Computed values

DFT (PBEsol) predicts that B11 ZrAg (P4/nmm) has an a of 3.446 Å, a unit cell dimension c of 6.526 Å, a ρ of 8.532 g/cm^3, a mean distance to the closest neighbouring atom of 2.878 Å, a shortest center-to-vertex distance in the Zr coordination polyhedron of 2.904 Å and a maximum distance from Zr to its first-shell neighbors of 3.464 Å. Measurements on it find a = 3.471, c = 6.603 Å (B11).

LDA (VWN) gives LiRhIn2 (Fm-3m) a calculated VBM–CBM gap of 0.00 eV.

PET-OMAD-S (machine-learned potential) gives InBN$_2$ (P$\bar{4}$m2, #115) an elastic-constant Debye temperature T$_D$ of 662.5 K.

DFT (PBEsol) predicts that PtK$_2$ (Fm$\bar{3}$m, #225) has a B$_0$ of 17 GPa.

DFT (PBEsol) predicts that MoPd$_3$ (I4/mmm, #139) has a single-crystal elastic constant C13 of 190.9 GPa, a single-crystal elastic constant C33 of 343.0 GPa, a single-crystal elastic constant C44 of 140.1 GPa, a Drude ħω_p (rms average over x, y and z) of 4.697 eV, a ħω_p,ab of 5.366 eV and a c-axis Drude plasma frequency of 2.934 eV.

PET-OMAD-S (machine-learned potential) gives Ag$_3$Sn (Pm$\bar{3}$m, #221) an average volume per atom of 18.2 Å3/atom. When Ag3Sn (Pmmn) is measured, the volume is 18.49 Å³/atom (diffraction).

DFT (PBEsol) predicts that Cs$_3$RbI$_4$ (Pm$\bar{3}$m, #221) has a B$_0$ of 10 GPa.

PET-OMat-S (machine-learned potential) gives TiTaW2 (Cmm2) (remark: without LO-TO splitting) a top zone-centre optical mode of 203 cm^-1.